Formula  Space group  Case  Functional  Remark  Result  experimental value
C3Sn5  I-42m  -  PET-OMat-S+D3(BJ) (machine-learned potential)  -  shear modulus (VRH average) 49.70 GPa; E_Hill 125.3 GPa; elastic constant C11 135.9 GPa; elastic constant C12 67.26 GPa; elastic constant C13 62.88 GPa; elastic constant C33 127.5 GPa  -
GaInSe2  I4/mcm  at the lattice parameters of InGaTe2  DFT (PBEsol)  doubtful: the gap is so narrow that the bands may be crossed or inverted  calculated E_g (direct) 0.091 eV  -
Cu3Ru  Pmmm  -  rSCAN  -  density of states N(E) averaged over approximately E_F ± 0.2 eV 0.672 states/eV per atom; Fermi velocity averaged over the Fermi surface 4.260 10⁵ m/s  -
Cd2Mg2STe3  Cm  at 1 gigapascals  DFT (PBEsol)  doubtful  orientationally averaged electronic relative permittivity ε_r,∞ 6.622; direction-averaged n(0) 2.573  -
CdP3SbSi2Zn  P1  at 2 gigapascals  PBEsol+D3(BJ)  -  calculated energy band gap 0.88 eV  -
TiW2  Cmcm  -  DFT (PBEsol)  -  density of states N(E) averaged over approximately E_F ± 0.2 eV 0.851 states/eV per atom  -
YScGa2  Amm2  -  DFT (r2SCAN)  -  V/N 22.0 Å³ per atom  -
PTe  I4/mmm  -  rVV10  -  formation enthalpy 0.24 eV/atom  -
GeIrMo  F-43m  -  DFT (PBEsol)  -  bulk modulus 221 GPa  -
AlGa3P4  Pmm2  -  DFT (r2SCAN)  -  formation enthalpy -0.58 eV/atom  -
CuNiRhSc  F-43m  -  BLYP  doubtful: the average over energy may be far from the value at the Fermi level itself, and can even change the other way  density of states N(E) averaged over approximately E_F ± 0.2 eV 0.562 states/eV per atom  -
BaGa2Ni2  C2/m  -  DFT (r2SCAN)  -  V/N 21.1 Å³ per atom  -
AlO4Ta  C2/m  -  hybrid DFT (HSE06)  -  V/N 11.7 Å³ per atom  volume = 11.73 Å³/atom (diffraction)
Mg2SeTe  I-42d  at 6 gigapascals  hybrid DFT (HSE06)  -  calculated E_g (direct) 3.565 eV  -
P4TaVW2  P-6m2  -  DFT (r2SCAN)  -  density of states N(E) averaged over approximately E_F ± 0.2 eV 0.461 states/eV per atom  -
InO4P  I41/amd  -  DFT (LDA)  -  calculated energy band gap 3.44 eV  InO4P (orthorhombic, Cmcm): band gap = 4.5 eV
Cd2HgS3  P63mc  -  PET-OMat-S (machine-learned potential)  -  V/N 26.5 Å³ per atom  -
cubic CaO3Si perovskite  -  under biaxial strain of +1.5% in the (110) plane  DFT (r2SCAN)  -  theoretical density 4.138 g/cm3; average nearest-neighbor distance ⟨d_NN⟩ 1.940 angstrom; shortest O–neighbor distance in the first coordination shell 1.793 angstrom; longest center-to-vertex distance in the O coordination polyhedron 1.812 angstrom; relative change in the (110) interplanar spacing -0.624 %  unstrained CaO3Si (perovskite, Pm-3m): density = 4.23 g/cm³ (298 K)
InPd3  Pmm2  -  DFT (PBEsol)  -  lowest optical phonon frequency at Γ (imaginary shown as negative) 62.41 cm^-1; λ 0.208; 300 K electron mean free path 12.74 nm  -
B20 AlPd  -  -  MACE-MPA-0 (machine-learned potential)  -  V/N 14.6 Å³ per atom  -
TiMoZn4  P4/mmm  -  MACE-MPA-0 (machine-learned potential)  doubtful: it relaxed to a cell whose proportions differ from the given one's by over 8%  shear modulus (VRH average) 49.58 GPa; E_Hill 131.8 GPa; elastic constant C11 189.9 GPa; elastic constant C12 113.2 GPa; elastic constant C13 112.8 GPa; elastic constant C33 132.6 GPa  -
CuGaPt2  Cmmm  -  PET-MAD-S 1.6 (machine-learned potential)  -  shear modulus (VRH average) 71.60 GPa; E_Hill 190.5 GPa; ν (Hill average) 0.330; longitudinal sound speed in the polycrystalline material 4.262 km/s; transverse sound velocity v_t of the polycrystalline aggregate 2.145 km/s; Θ_D (elastic) 297.4 K  -
PtS6SnTi  R3  at 4 gigapascals  rev-vdW-DF2  -  V/N 19.1 Å³ per atom  -
Cd3HgSTe3  P3m1  -  SOGGA11  -  elastic constant C13 18.29 GPa; elastic constant C33 48.35 GPa; elastic constant C44 10.95 GPa; ν (Hill average) 0.316; longitudinal sound speed in the polycrystalline material 2.890 km/s; transverse sound velocity v_t of the polycrystalline aggregate 1.500 km/s  -